First-principles data

BiScO$_3$ (space group P4mm), under an applied pressure of 4 GPa by DFT-PBEsol -> V/N 14 Å^3/atom [measured: BiScO3 (C2) at ambient pressure: volume = 13.73 Å³/atom (diffraction)]
GaSb (space group P4/mmm), at the lattice parameters of AlSb by DFT-PBEsol (remark: without LO-TO splitting) -> highest phonon wavenumber at q = 0 (without LO–TO splitting) 120 1/cm [measured: unstrained GaSb (zinc blende, F-43m): highest zone-centre phonon = 225.6 cm⁻¹ (Raman scattering)]
GeSi$_3$O$_8$ (space group Immm), -1.5% uniaxial strain parallel to [010] by DFT-PBEsol -> cell parameter a 5.486 Å, lattice constant b 5.892 Å, c-axis length 6.022 Å, D$_{calc}$ 4.860 g/cm3, mean distance to the closest neighbouring atom 1.777 Å, shortest Si nearest-neighbour distance 1.755 Å
SiGe$_2$P$_4$ (space group P2$_1$/m) by DFT-PBEsol -> V/N 22 Å^3/atom
cubic ZnS by PET-OMat-S+D3(BJ) (machine-learned potential) -> V/N 19 Å^3/atom [measured: volume = 19.09 Å³/atom (diffraction)]
WSiC$_2$ (space group P6$_3$mc) by DFT (LDA) -> electronic DOS in a window of about ±0.2 eV centered on the Fermi energy 0.364 states/eV per atom
ScTaPt$_2$Ga$_2$ (space group Pmc2$_1$) by DFT (LDA) (remark: doubtful: it includes the strain energy of another functional's geometry) -> ΔH$_f$ -0.7 eV atom⁻¹
Cd$_6$Se$_5$Te (space group P3m1) by PET-OMat-S (machine-learned potential) -> V/N 31 Å^3/atom